r²SCAN predicts that YAl2Sn2 in Cmcm has a formation enthalpy of -0.29 eV per atom.
r²SCAN predicts that Sr<sub>3</sub>Si<sub>4</sub> in Immm, #71 has a formation enthalpy of -0.48 eV per atom.
r²SCAN gives GaTiCu<sub>2</sub> in Fm-3m, #225 a formation enthalpy of -0.27 eV per atom.
r²SCAN predicts that BiLuO<sub>3</sub> in C2/c, #15 has a formation enthalpy of -2.54 eV per atom.
r²SCAN gives Cu2FeSnS4 in I-42m a formation enthalpy of -0.48 eV per atom. When it is measured, the formation enthalpy is -417.3 kJ/mol, or -0.5406 eV/atom (298.15 K, calorimetry of reaction from binary sulfides).
r²SCAN+U+rVV10 gives Co<sub>2</sub>CdTlBr<sub>8</sub> in P-1, #2 a formation enthalpy of -0.66 eV per atom.
r²SCAN+U gives CsUO3 in Pm-3m a formation enthalpy of -3.08 eV per atom.
r²SCAN+rVV10 gives MnTlGeSe<sub>3</sub> in P2<sub>1</sub>/m, #11 a formation enthalpy of -0.52 eV per atom.
r²SCAN gives ScVPt6 in P4/mmm a formation enthalpy of -0.82 eV per atom.
r²SCAN predicts that Fe<sub>4</sub>HfB in P6/mmm, #191 has a formation enthalpy of -0.18 eV per atom.
r²SCAN gives Sn<sub>2</sub>Ni<sub>9</sub>Nb in P4/mmm, #123 a formation enthalpy of -0.18 eV per atom.
r²SCAN gives SnAgPt<sub>2</sub> in Fm-3m, #225 a formation enthalpy of -0.23 eV per atom.